DFT (r2SCAN) predicts that NiPd3AgCuIn2 in Pm, No. 6 has a density of electronic states g(E) within roughly 0.4 eV on either side of the Fermi level of 0.426 states/eV per atom and an energy relative to the composition-weighted average of Ni4AgCuIn2 and Pd4AgCuIn2 in their Pm forms of 14.62 meV/atom. PBE+D3(BJ) predicts that MgCdHgTe3 in C222, No. 21 (remark: doubtful: it includes the strain energy of another functional's geometry) has an E_f of -0.4 eV/atom. DFT-PBE gives Pd2Si (10-10) in P-62m, No. 189 (film thickness 17.0 Å) a surface energy of 1.4 J/m². PET-MAD-S 1.6 (machine-learned potential) gives ordered Mg0.75Zn0.25O in P-43m, No. 215 a bulk modulus of 129 GPa. PET-OMAD-S (machine-learned potential) predicts that VTiTaC3 in I4mm, No. 107 has a softest optical mode frequency at q = 0 (negative if unstable) of 164.8 cm-1. DFT-PBEsol gives monoclinic CaC2-II (010) (film thickness 8.2 Å) an E_vac − E_CBM of 3.4 eV. MACE-MPA-0 (machine-learned potential) predicts that the (100) surface of PtBi2 in I4/mmm (8.5 Å film) has a surface energy of 0.5 J/m². DFT (r2SCAN) gives HfZrTi2N2 in Cmmm, No. 65 (remark: doubtful: it includes the strain energy of another functional's geometry) an E_f of -1.4 eV/atom. DFT-PBEsol predicts that the (100) surface of Ni3Fe in I4/mmm (3.5 Å film) has a net spin moment of 1.3 Bohr magnetons per atom. WC gives In4GaBi5 in I-4m2 a theoretical band-gap energy of 0.0 eV. DFT (r2SCAN) predicts that Cl substituting for N (site 2 of 4) in W6MoN7 in P-6m2, No. 187 (dopant: Cl, 14.3%) has a density of electronic states g(E) within roughly 0.4 eV on either side of the Fermi level of 0.469 states/eV per atom. HSE06@PBE gives the (001) surface of CsI in Fm-3m (3.8 Å film) a theoretical minimum direct energy gap of 4.725 eV. As measured, bulk CsI (Pm-3m) has a band gap of 6.2 eV. PET-OMAD-S (machine-learned potential) predicts that AgGaSeTe in P3m1, No. 156 has a C44 of 12.20 GPa, a Poisson's ratio (Voigt–Reuss–Hill average) of 0.407, a longitudinal sound speed in the polycrystalline material of 3.404 km s⁻¹, a transverse acoustic velocity v_T in polycrystalline form of 1.349 km s⁻¹ and a θ_D^el of 162.3 K. DFT (r2SCAN) gives SnPbS2 in P4/mmm, No. 123 a volume per atom of 26 A^3/atom. vdW-DF-C09 predicts that a neutral N interstitial in NiCuAl in P3m1, No. 156 (calculated in a cell of 27 atoms) has a density of electronic states g(E) within roughly 0.4 eV on either side of the Fermi level of 0.567 states/eV per atom. DFT (r2SCAN) predicts that LiCuTi4S8 in F-43m, No. 216 (remark: doubtful) has a density of electronic states g(E) within roughly 0.4 eV on either side of the Fermi level of 0.475 states/eV per atom. DFT-PBEsol predicts that antifluorite Mg2Ge (111) (film thickness 14.7 Å) has a surface energy of 0.6 J/m². DFT-PBEsol gives MoSiO4 in Cmmm, No. 65 a length of lattice vector a of 6.343 Å, a b of 6.548 Å and a lattice constant c of 2.686 Å. MS2 gives an isolated sheet of rhombohedral BN (1-layer slab) (remark: doubtful: it includes the strain energy of another functional's geometry) an E_f of -1.3 eV/atom. DFT-PBEsol predicts that rutile SnO2 (100) in P4_2/mnm, No. 136 (film thickness 11.9 Å) has an ionisation energy of 8.1 eV. Experiment gives SnO2 (P42/mnm) an ionisation energy of 8.6 eV. DFT-PBEsol predicts that the (10-10) surface of CSi2 in P-3m1 (11.1 Å film) has a nearest-neighbor distance averaged over all atoms of 1.888 Å, a z_max − z_min of the slab's atomic positions of 11.72 Å and a shortest nearest-neighbor distance of 1.820 Å. HSE06@PBE predicts that ZnSnO3 in C2/m has a theoretical band-gap energy of 3.2 eV. Measurements on ZnSnO3 (R-3) find a band gap of 3.7 eV (powder, optical absorption). PET-OMat-S (machine-learned potential) predicts that ZnAlCrS4 in Imma has an energy relative to the composition-weighted average of ZnCr2S4 and ZnAl2S4 in their I41/amd forms of -1.397 meV/atom. DFT-PBE gives P substituting for S (site 1 of 4) in ZnS in R3m, No. 160 (1 in every 16 substituted) a length of lattice vector a of 3.839 Å, a lattice constant c of 38.02 Å, an average bond length at the dopant site (4 nearest neighbors) of 2.338 Å and a change in cell volume per atom of 0.245 %. DFT-PBE gives Li2TaNbO6 (010) in Amm2, No. 38 (film thickness 6.6 Å) an ionisation energy of 7.6 eV. rev-vdW-DF2 predicts that an isolated sheet of B2O3 in R-3c, No. 167 (number of layers: 2) has an ionisation energy of 7.3 eV. MACE-MPA-0 (machine-learned potential) predicts that TaMo2 (110) in Fmmm, No. 69 (film thickness 3.9 Å) has a surface energy of 2.9 J/m². DFT-PBEsol predicts that Hf2ZrC3 (010) in Immm, No. 71 (film thickness 9.3 Å) has a nearest-neighbor distance averaged over all atoms of 2.266 Å, a z_max − z_min of the slab's atomic positions of 6.964 Å and a shortest nearest-neighbor distance of 2.219 Å. DFT-PBEsol gives B1 MgSe a volume per atom of 20 A^3/atom. DFT (r2SCAN) predicts that the (010) surface of Al3P2As in Imm2 (11.8 Å film) has an E_vac − E_CBM of 4.3 eV. DFT (r2SCAN) gives AgCuAl2 (100) in Imm2, No. 44 (film thickness 8.7 Å) a work function φ of 4.2 eV. DFT-PBE predicts that neutral interstitial Ga in Y2CoGa8 in P4/mmm, No. 123 (33 atoms per supercell, pure elements as reference) (remark: doubtful) has a formation energy E_f of 0.9 eV.